Simulation summary

K₃TeO₃F₃ [R3] / HSE / computed direct band gap 4.82 eV
HfZrO4 [P-4m2] / HSE / computed direct band gap 6.06 eV / density 8.32 g cm⁻³ / energy above the convex hull of competing phases 42 meV/atom
Rb₂CuAuBr₆ [I4/mmm] / HSEsol / computed direct band gap 1.22 eV / computed SOC-corrected band gap 1.22 eV / density 4.88 g cm⁻³ / energy above the convex hull of competing phases 8 meV/atom
BaHfS3 [Pm-3m] / HSE / computed direct band gap 1.87 eV
Rb₂Te₂ [I4/mmm] / HSE / computed direct band gap 1.61 eV
NaVWO6 [P-1] / HSE / computed direct band gap 4.54 eV
NiRuO₃(OH) [Pm] / r2SCAN+U / computed direct band gap 0.65 eV
Cs₂MgH₄ [I4/mmm] / r2SCANh / computed direct band gap 4.34 eV / density 3.57 g cm⁻³ / energy above the convex hull of competing phases 7 meV/atom
ZnIn₄P₄S [R3m] / HSE / computed direct band gap 1.37 eV
sodium thioantimonate (Na₃SbS₄) [Cmc2₁] / GGA-PBE / computed direct band gap 1.90 eV
PbHfWO₆ [Pc] / HSE / computed direct band gap 4.01 eV / density 9.17 g cm⁻³ / energy above the convex hull of competing phases 113 meV/atom
AgRuO3 [R-3c] / r²SCAN / computed direct band gap 0.61 eV
ZnIn3SnN5 [Cm] / HSE / computed direct band gap 0.32 eV
Cs2GeIF5 [P2] / r2SCANh / computed direct band gap 3.85 eV / density 3.66 g cm⁻³ / energy above the convex hull of competing phases 80 meV/atom
RbNbB₂O₆ [Pmn2₁] / HSE / computed direct band gap 5.25 eV / density 3.45 g cm⁻³ / energy above the convex hull of competing phases -13 meV/atom
LuUO₄ [I4₁/amd] / r²SCAN / computed direct band gap 0.66 eV
layered perovskite potassium tetrafluoromanganate(II) / HSE / computed direct band gap 4.93 eV
W₂Se₇ [P3m1] / HSE / computed direct band gap 1.49 eV
CaBe2AsP [Pnma] / HSE / computed direct band gap 1.03 eV
TiNb₂Br₆ [P1] / HSE / computed direct band gap 1.35 eV
Cs₃SnF₅ [Pc] / r2SCAN+rVV10 / computed direct band gap 4.29 eV
AgScTe₂ [P4̄2₁m] / HSE / computed direct band gap 1.06 eV
iron(III) niobate (FeNbO₄) [C2/m] / r2SCAN+U+rVV10 / computed direct band gap 2.83 eV; vs experiment: FeNbO4 (alloy, Pbcn): band gap 2.08 eV (photoelectrochemical spectral response)
Ba₃Ag₂C₆S₄ [R3̄m] / HSE / computed direct band gap 0.11 eV
Cs₄Pb₉ [I4mm] / HSE / computed direct band gap 1.45 eV
LiFeF₄ [Cmmm] / r2SCAN+U / computed direct band gap 3.48 eV
La₂NCl₂F [Ibam] / r2SCANh / computed direct band gap 3.79 eV / density 5.20 g cm⁻³ / energy above the convex hull of competing phases -56 meV/atom
K₃Na₁₂I₅F₁₀ [P4/mmm] / HSE / computed direct band gap 4.78 eV
TaVH₂Se₄ [P6̄m2] / HSE / computed direct band gap 2.38 eV
lutetium borate (LuBO₃) [P2₁] / r2SCANh / computed direct band gap 6.99 eV / density 7.71 g cm⁻³ / energy above the convex hull of competing phases 115 meV/atom; vs experiment: LuBO3 (phase not stated): density 6.9 g/cm³
Tl₂HgCl₄ [P4/mmm] / HSE / computed direct band gap 2.53 eV
rhombohedral molybdenum diselenide / HSE / computed direct band gap 1.80 eV; vs experiment: MoSe2 (P63/mmc): smallest direct gap 1.47 eV (single crystal, optical absorption)